Q: What does HSEsol give for trirutile Ta<sub>2</sub>VO<sub>6</sub>?
A: The theoretical band gap is 1.45 eV.

Q: What does hybrid DFT (HSE06) give for monoclinic Ir1 Se1 Si1 (P2<sub>1</sub>/c, No. 14)?
A: The theoretical band gap is 1.64 eV.

Q: What does hybrid DFT (HSE06) give for orthorhombic Cu1 Ni4 Sb1 Sc2 Sn4 Ti3 (Imm2, No. 44)?
A: The theoretical band gap is 0.35 eV.

Q: What does hybrid DFT (HSE06) give for RbSnBi (Pnma)?
A: The theoretical band gap is 1.36 eV.

Task: estimate the r2SCANh result for ZnSiSb2 (I-42d).
Answer: theoretical band gap 1.25 eV

Task: estimate the DD-RSH-CAM with spin-orbit coupling result for orthorhombic Ga1 O4 V1 (Cmcm, No. 63).
Answer: theoretical band gap 6.31 eV

Q: What does DFT (r2SCAN) give for cubic Ge1 Pt1 Sr1 (P2<sub>1</sub>3, No. 198)?
A: The theoretical band gap is 0.00 eV.

Q: What does DFT (r2SCAN) give for orthorhombic Bi1 Nb6 (Cmcm, No. 63) (spin polarization neglected)?
A: The theoretical band gap is 0.00 eV.

Task: estimate the hybrid DFT (HSE06) result for orthorhombic Al1 Be1 O6 Sc1 Ti1 (Pna2<sub>1</sub>, No. 33).
Answer: theoretical band gap 5.29 eV

Task: estimate the G0W0 with spin-orbit coupling result for rutile GeO<sub>2</sub>.
Answer: theoretical band gap 4.40 eV
Experimentally, GeO2 (P42/mnm) has a band gap of 4.68 eV (rutile, 10 K, optical absorption).

Q: What does hybrid DFT (HSE06) give for orthorhombic B7 Mg1 (Imma, No. 74)?
A: The theoretical band gap is 2.17 eV.
As measured, it has a band gap of 1.9 eV (single crystal, UV-vis spectroscopy).

Task: estimate the HSEsol result for orthorhombic O5 Si2 Tl2 (Pbcn, No. 60).
Answer: theoretical band gap 2.87 eV

Task: estimate the hybrid DFT (HSE06) result for orthorhombic N6 Re2 W1 Zr1 (Cmcm, No. 63).
Answer: theoretical band gap 0.48 eV

Q: What does hybrid DFT (HSE06) give for trigonal As2 Ga1 Ge2 Li1 Si5 (P31m, No. 157)?
A: The theoretical band gap is 1.15 eV.

Q: What does r2SCAN+rVV10 give for InZr2Te4 (P2/m)?
A: The theoretical band gap is 0.00 eV.

Q: What does HSE06 with spin-orbit coupling give for rhombohedral GeSe (R3m)?
A: The theoretical band gap is 0.59 eV.
In experiments on GeSe (Pnma), the band gap is 1.13 eV (single crystal, room-temperature absorption).

Task: estimate the r2SCANh result for monoclinic O9 Sr3 W2 (C2/c, No. 15).
Answer: theoretical band gap 4.17 eV

Q: What does rev-vdW-DF2 give for hexagonal Ba1 Bi3 Ca2 (P-62m, No. 189)?
A: The theoretical band gap is 0.00 eV.

Task: estimate the DFT (r2SCAN) result for tetragonal Cu2 Ni1 Ti1 (I4/mmm, No. 139).
Answer: theoretical band gap 0.00 eV

Task: estimate the hybrid DFT (HSE06) result for orthorhombic Mg4 S6 Th1 (Cmcm, No. 63).
Answer: theoretical band gap 2.41 eV

Task: estimate the DD-r2SCANH with spin-orbit coupling result for cubic Au1 Cl6 Cs1 Ge2 (Pa-3, No. 205).
Answer: theoretical band gap 5.44 eV

Q: What does hybrid DFT (HSE06) give for orthorhombic Mg1 O3 Zn2 (Imm2, No. 44)?
A: The theoretical band gap is 3.19 eV.
Experiment gives Mg1 O3 Zn2 (alloy, P63mc) a band gap of 3.99 eV (film, optical transmission).

Q: What does hybrid DFT (HSE06) give for Mg11HgAs8 (I41)?
A: The theoretical band gap is 1.47 eV.

Task: estimate the hybrid DFT (HSE06) result for rhombohedral Al4 C4 Hf1 (R3m, No. 160).
Answer: theoretical band gap 0.00 eV